DFT results

Formula  Space group  Case  Theory  Cell volume per atom [Å3/atom]  measured
kappa-Hf$_{9}$Mo$_{4}$Ge  -  -  DFT (r2SCAN)  20.1  -
Gd3AlC  Pm-3m  -  DFT (r2SCAN)  24.2  -
Sb$_{3}$PSe$_{6}$  P2$_{1}$/m  -  HSE06+D3  25.6  -
lanthanum gold telluride La4AuTe3  Pm-3m  -  r2SCAN+rVV10  32.9  -
Ga$_{31}$SbO$_{48}$  P1  -  r2SCANh  9.4  -
Sr$_{2}$YFe$_{3}$O$_{8}$  P4/mmm  -  DFT (r2SCAN)  12.3  volume = 12.52 Å³/atom (diffraction)
BC$_{18}$O$_{2}$F$_{15}$  P-1  -  r2SCAN+rVV10  11.8  volume = 12.77 Å³/atom (203 K, diffraction)
Ag$_{4}$In  I4/m  -  DFT (r2SCAN)  18.1  -
Eu2MgZn  P4/mmm  -  r2SCAN+rVV10  28.2  -
ruthenium diselenide  Pa-3  -  r2SCAN+rVV10  17.6  volume = 17.42 Å³/atom (diffraction)
Ba$_{7}$Ge(O$_{2}$)$_{8}$  P1  NM calculation  PBE0  16.8  -
barium trisulfide  P-42$_{1}$m  -  r2SCAN+rVV10  24.6  BaS3 (P21212): volume = 24.16 Å³/atom (diffraction)
Cd$_{8}$Si$_{8}$Sb$_{15}$N  C2  -  HSEsol  27.7  -
Mg$_{4}$Hg$_{3}$Ga  P4/mmm  -  DFT (r2SCAN)  20.1  -
Hf$_{3}$ZrC$_{4}$  Pm-3m  -  DFT (r2SCAN)  12.6  -
insoluble anhydrite (calcium sulfate)  -  -  DFT (r2SCAN)  12.7  volume = 12.73 Å³/atom (diffraction)